cubic Hg2Ge2O7 [#227]
functional: r²SCAN+rVV10, from the Fermi surface
mean plasma frequency: 1.06 eV

monoclinic Tl2GeS4 [#12]
functional: DD-r²SCANH with spin-orbit coupling
excess of the least direct gap over the band gap by DD-r2SCANH: 0.15 eV

AgBe2AlO4 [P-3m1]
functional: r²SCAN
density: 5.20 g/cm³
energy above competing phases: 79 meV/atom
cohesive energy: 5.68 eV/atom

orthorhombic Hf3Mn [#63]
functional: r²SCAN
shear modulus: 50 GPa
Young's modulus: 130 GPa

cubic K3CuO [#221]
functional: r²SCAN
shear modulus: 12 GPa
Young's modulus: 30 GPa

scheelite-type SrCrO4
functional: r²SCAN
shear modulus: 32.3 GPa
Young's modulus: 85 GPa

HfZrO4 [Cmmm], temperature: 300, grain: 20
functional: r²SCAN
lattice thermal conductivity along c at 300 K by the Boltzmann equation in r2SCAN: 27.73 W/(m K)

cubic Fe7Ga12Al12 [#200]
functional: r²SCAN
calculated least direct gap: 0.49 eV

Tl2V3O7 [C2/m]
functional: r²SCAN+U
calculated band gap: 1.98 eV

tetragonal Ca5BiO5 [#123]
functional: r²SCAN, from the optical spectrum
plasma energy of the free electrons: 4.37 eV

trigonal AlGeP [#156]
functional: r²SCAN
bulk modulus: 83 GPa

hexagonal LuTaN2 [#194]
functional: r²SCAN
shear modulus: 195 GPa
Young's modulus: 474 GPa

Bi12AlO20 [I23]
functional: r²SCAN, intrinsic part, bands filled at 300 K
spin Hall conductivity in r2SCAN with the spin along its own flow: 69 ħ/e S/cm
spin Hall conductivity in r2SCAN: 79 ħ/e S/cm

MgCu3 [Pm-3m], (111) surface
functional: r²SCAN
surface energy: 1.23 J/m2

hexagonal MoIr [#187]
functional: r²SCAN
net magnetic moment: 0.00 μB/atom

ZnGaGeN3 [C2221]
functional: HSE
calculated band gap: 2.95 eV
experimental value: ZnGaGeN3 (alloy, P63mc): band gap = 3.03 eV (diffuse reflectance)

Nb3V5O20 [P4/n]
functional: r²SCAN+U
static dielectric constant: 48.6

monoclinic Ti2V4C5 [#12]
functional: r²SCAN
resistivity at 300 K of a square wire 8 nm wide in r2SCAN: 45.9 μΩ cm

Tl2Hg4GaCl9 [P-1]
functional: HSEsol, of the electrons alone, at long wavelengths
refractive index: 1.849
birefringence: 0.263

(112)-oriented tetragonal ordered Sn0.75Ge0.25 surface [#115]
functional: r²SCAN
work function: 4.50 eV

tetragonal LiGaO2 [#122]
functional: HSE
volume: 10.8 Å³/atom
experimental value: LiGaO2 (Pna21): volume = 10.75 Å³/atom (diffraction)

rhombohedral Gd9Ti6NbO28 [#166]
functional: r²SCAN, with HSE06's ε∞
highest vibration at Γ, with the longitudinal shift: 796 cm⁻¹
largest principal refractive index: 2.22

trigonal Cd2ZnI6 [#162]
functional: r²SCAN with the gap of HSE06, with independent particles
film's extinction coefficient k at 193 nm: 1.33
film's refractive index n at 193 nm: 2.78

tetragonal ordered Hg0.5Zn0.5BeTe2 [#82]
functional: r²SCAN+rVV10
volume: 26.5 Å³/atom